At the DFT-LDA level, ordered Sb2Se2Te0.5S0.5 (P2/m) shows an average volume per atom of 25.9 Å^3/atom.
At the GGA-PBEsol level, Al3Cu2 (P-3m1) (+1.2% [11-20]/[0001] shear strain) (remark: without LO-TO splitting) shows a top zone-centre optical mode of 356 1/cm.
According to r²SCAN, Ni2PtPdGeSi (P4mm) (-2.4% uniaxial deformation along [110]) has an average volume per atom of 12.9 Å^3/atom.
At the GGA-PBEsol level, CoVSi (F-43m) shows a directionally averaged hole effective mass (harmonic mean) of 0.670 m_e, a Hill-averaged shear modulus GH of 112.3 GPa, a Young's modulus E in the Hill approximation of 285.9 GPa, an elastic tensor component C11 of 348.5 GPa and an elastic tensor component C12 of 140.3 GPa.
According to WC, MAX-phase V2CGe (at p = 9 GPa) has an average volume per atom of 11.2 Å^3/atom.
According to r2SCAN-L, MgZnAl (Imma) has a near-Fermi-level density of states (DOS, window half-width ≈ 0.2 eV) of 0.376 states/eV per atom.
According to HSE12s+SOC, WCu2In (P4/mmm) has a calculated band gap of 0.00 eV.
At the HSE03+SOC level, Ti4C3N (Cmmm) shows a near-Fermi-level density of states (DOS, window half-width ≈ 0.2 eV) of 0.171 states/eV per atom.
At the OFR2 level, ordered AlP0.2As0.2Sb0.6 (Imm2) (at p = 1 GPa) shows an average volume per atom of 25.5 Å^3/atom.
According to HSE, AgK3Te (P63/m) has an average volume per atom of 40.9 Å^3/atom.
According to HISS, Ni7Co (Fm-3m) has an average volume per atom of 11.3 Å^3/atom.
According to HISS, IrAuO2 (P63/mmc) (in the AuAlO2 lattice) has a calculated lowest direct band-gap energy E_dir of 2.768 eV.
According to HSE, MnCuYGe2 (I-4m2) (+1.5% uniaxial deformation along [110]) has a total magnetic moment per atom of 0.80 μB per atom.
At the PET-OMAD-S (machine-learned potential) level, MoCaO4 (I41/amd) shows an average volume per atom of 14.7 Å^3/atom. In the lab, MoCaO4 (I41/a) shows a volume of 12.98 Å³/atom (diffraction).
At the r²SCAN level, Mo3Cu (P2/m) shows a calculated band gap of 0.00 eV.
At the r²SCAN level, L12 AgPt3 (Pm-3m) (-1% uniaxial deformation along [110]) shows an average volume per atom of 15.6 Å^3/atom. In experiments on unstrained AgPt3 (Pm-3m), the volume is 14.83 Å³/atom (diffraction).